In2GaBAs4 (space group Pmm2) by HSE06 hybrid DFT => calculated smallest direct gap 0.588 eV
FePd (space group I41/amd), (001) plane strained biaxially by -0.5% by PET-OMat-S (machine-learned potential) (remark: without LO-TO splitting) => highest zone-center phonon 218 cm-1
Ti2Si3C5 (space group I-4m2) by MACE-MPA-0 (machine-learned potential) (remark: without LO-TO splitting) => highest zone-center phonon 698 cm-1
Zr3TiSi4 (space group Cm) by PET-MAD-S 1.6 (machine-learned potential) => bulk modulus 133 GPa
LaAuZn2Ga (space group I4mm) by r2SCAN meta-GGA => resistivity times mean free path, ρλ (along c) 14.57 10⁻¹⁶ Ω m²
ZrRu2Si (space group Fm-3m), [001] axis strained by -3%, remaining dimensions unchanged by MGGAC => calculated smallest direct gap 0.412 eV
YSc5AlN7 (space group R3m), uniaxially strained by -3% along [1-100] by MACE-MPA-0 (machine-learned potential) (remark: without LO-TO splitting) => highest zone-center phonon 665 cm-1
PbO2 (space group Pnnm), under an applied pressure of 1.5 GPa by r2SCAN meta-GGA => lowest optical phonon at the zone centre (negative if imaginary) 35.62 cm⁻¹
Ga2Se2Te (space group I41md), +4.5% equibiaxial strain in (100), other strain components zero by HSE06 hybrid DFT => calculated smallest direct gap 2.176 eV
SnLa2TiO6 (space group P21/c) by SevenNet-l3i5 (machine-learned potential) => shear modulus (Hill average) 41.98 GPa, Young's modulus (Hill average) 113.1 GPa, Poisson's ratio (Hill average) 0.347, longitudinal speed of sound in a polycrystal 5.384 km/s, transverse speed of sound in a polycrystal 2.607 km/s, elastic Debye temperature 357.5 K
Co8B3C (space group P422) by r2SCAN meta-GGA (remark: doubtful) => volume 8.5 Å³/atom
Ba2ZrSnO6 (space group I4/m) by DD-PBE0 => calculated band gap 6.53 eV [observed: BaZr0.5Sn0.5O3 (alloy, Pm-3m): band gap = 4.2 eV (UV-vis diffuse reflectance at room temperature)]
KIrS2 (space group R-3m) by GGA-PBEsol => density of states within about 0.2 eV of the Fermi level 0.231 states/eV per atom, mean Fermi velocity 2.292 10⁵ m/s
Hf3Zr (space group Pmm2) by PET-OMAD-S (machine-learned potential) => shear modulus (Hill average) 42.00 GPa, Young's modulus (Hill average) 109.8 GPa, Poisson's ratio (Hill average) 0.307, longitudinal speed of sound in a polycrystal 3.562 km/s, transverse speed of sound in a polycrystal 1.880 km/s, elastic Debye temperature 223.7 K
rock-salt SnSe by GGA-PBEsol => volume 26.4 Å³/atom [observed: volume = 27.27 Å³/atom (diffraction)]
CuAg2C3N3S3 (space group Cm), +3.6% equibiaxial strain in (001), other strain components zero by r2SCAN+D3(BJ)-ATM => calculated smallest direct gap 2.591 eV
NbNO (space group I41md) by HSE06 hybrid DFT => calculated smallest direct gap 2.487 eV [observed: NbNO (P21/c): band gap = 2.1 eV (film)]
TlPbGaF6 (space group P3) by r2SCAN meta-GGA => static dielectric constant 21.5
Ga3P2As (space group P3m1), (0001) plane strained biaxially by -3% by PBEsol+D3(BJ) => volume 20.0 Å³/atom
TiAg (space group Pmma) by r2SCAN meta-GGA => volume 17.2 Å³/atom [observed: TiAg (P4/mmm): volume = 17.17 Å³/atom (diffraction)]
InAlB2Sb2P2 (space group Pmm2) by M06-SX => calculated band gap 0.00 eV
MgCdZnSe3 (space group R3m) by r2SCAN meta-GGA => lowest optical phonon at the zone centre (negative if imaginary) 35.82 cm⁻¹, mean lattice thermal conductivity at 300 K 5.977 W/(m K), lattice thermal conductivity across the c axis at 300 K 6.628 W/(m K), lattice thermal conductivity along the c axis at 300 K 4.675 W/(m K), mean lattice thermal conductivity at 300 K with a single isotope of each element 6.197 W/(m K)
TiO2-II by GGA-PBEsol => volume 10.1 Å³/atom [observed: TiO2 (P42/mnm): volume = 10.41 Å³/atom (diffraction)]
BaTaO3 (space group Cmmm), on the lattice of SrTaO3 by GGA-PBEsol => resistivity at 300 K 7.7 μΩ cm